Calculated properties

HfSiO4 (space group P-42_1m), under 5 GPa pressure
functional: DFT-PBEsol
mean atomic volume: 10 Å3/atom
experiment: HfSiO4 (I41/amd) at ambient pressure: volume 10.73 Å³/atom (diffraction)

V2MgF8 (space group I4/mmm)
functional: DFT (r2SCAN)
net magnetic moment μ: 0.4 Bohr magnetons per atom

Co7Sc4Ge6 (space group Im-3m)
functional: DFT-PBE
ΔH_f: -0.6 eV atom⁻¹

SnHfGe2O8 (space group Cmm2), under biaxial strain of +2.4% in the (010) plane
functional: HSE06@PBE
computed band-gap energy: 3.0 eV

Mo2Nb2S5Se3 (space group P3m1), under biaxial strain of +1.6% in the (0001) plane
functional: GFN1-xTB (tight binding)
D(E) averaged from about 0.4 eV below to about 0.4 eV above E_F: 0.559 states/eV per atom

Al2YLaO6 (space group R32), +3.6% strain applied along the [11-20] axis
functional: DFT-PBEsol
uniaxial stress (tension positive): 9.999 GPa

Mg2BVO6 (space group R3), -4.5% uniaxial strain along [11-20], other dimensions held
functional: DFT-PBEsol
remark: doubtful
average electron effective mass: 3.11 m₀

MoCrC2 (space group R-3m)
functional: DFT-PBEsol
density: 7.660 g/cm^3
average nearest-neighbor distance: 2.082 Å
length of lattice vector a: 3.005 Å
lattice parameter c: 14.30 Å
average distance from the Cr site to its 6 nearest neighbors: 2.058 Å

ScLuCsCAs (space group P4_2mc)
functional: DFT (LDA)
remark: doubtful: it includes the strain energy of another functional's geometry
E − E(P4mm ordering): -2.612 meV per atom

Nb2TaN3 (space group Amm2), +1.5% strain applied along the [010] axis
functional: DFT-PBEsol
D(E) averaged from about 0.2 eV below to about 0.2 eV above E_F: 0.086 states/eV per atom
E_strained − E_unstrained: 3.744 meV per atom
uniaxial stress (tension positive): 7.521 GPa

ordered NiGe0.5Si0.5 (space group Pmn2_1), under biaxial strain of +2% in the (010) plane
functional: vdW-DF-C09
mean atomic volume: 13 Å3/atom

ZnO (space group F-43m), (111) in-plane biaxial strain of -1.5%, no out-of-plane cell relaxation
functional: Tersoff (force field)
lowest ω_opt(Γ) (< 0 if imaginary): 686.5 cm⁻¹

ordered WS0.75Se1.25 (space group P3m1), P3m1 chemical order, 10% hetero-pairs
functional: GFN1-xTB (tight binding)
mean atomic volume: 18 Å3/atom

ordered Sn0.125Si0.875 (space group Amm2)
functional: DFT (r2SCAN)
remark: without LO-TO splitting
highest phonon wavenumber at q = 0 (without LO–TO splitting): 495 cm⁻¹

rhombohedral MoS2, under biaxial strain of -2% in the (0001) plane
functional: PBE+D3(BJ)
length of lattice vector a: 3.089 Å
lattice parameter c: 18.16 Å
density: 5.316 g/cm^3
average nearest-neighbor distance: 2.386 Å
minimum first-shell distance around S: 2.385 Å
largest S–ligand distance in the first coordination shell: 2.387 Å
experiment: unstrained MoS2 (3R, R3m): density 5.0098 g/cm³ (single crystal); unstrained MoS2 (rhombohedral, R3m): a = 3.16, c = 18.45 Å

Si7C (space group Cm)
functional: MACE-MPA-0 (machine-learned potential)
ΔH_f: 0.2 eV atom⁻¹

ordered GaSe0.25S0.75 (space group P3m1), under biaxial strain of +1.5% in the (0001) plane
functional: PBE+D3(BJ)
remark: doubtful
E_strained − E_unstrained: 3.461 meV per atom

VGaCGe (space group P3m1)
functional: DFT-PBEsol
lattice parameter c: 13.87 Å
density: 5.486 g/cm^3
average nearest-neighbor distance: 2.108 Å
minimum first-shell distance around C: 1.756 Å

NbNaS2 (space group P6_3/mmc), (10-10) in-plane biaxial strain of -3.6%, no out-of-plane cell relaxation
functional: HSE06@PBE
computed band-gap energy: 1.1 eV

Si3N4 (space group I-43d), with the lattice vectors of Ge3N4
functional: DFT-PBE
average nearest-neighbor distance: 1.864 Å
average distance from the Si site to its 4 nearest neighbors: 1.864 Å

ordered Si0.125Ge0.875 (space group Pmm2)
functional: DFT-PBEsol
remark: doubtful: the gap is so narrow that the bands may be crossed or inverted
computed band-gap energy: 0.1 eV

ReSeTe, ultrathin sheet
functional: DFT-PBEsol
remark: doubtful: the cell's symmetry or starting geometry may have kept it from a lower structure
average nearest-neighbor distance: 2.559 Å
thickness t measured between outermost atomic centres: 3.195 Å
length of lattice vector a: 3.516 Å
average distance from the Re site to its 6 nearest neighbors: 2.585 Å

AlBNAs (space group P-6m2), under biaxial strain of -0.5% in the (0001) plane
functional: LDA (VWN)
computed smallest valence-to-conduction band gap at the same k-point: 0.832 eV

In2SSe2 (space group P3m1), under 1.5 GPa pressure
functional: MACE-MPA-0+D3(BJ) (machine-learned potential)
mean atomic volume: 23 Å3/atom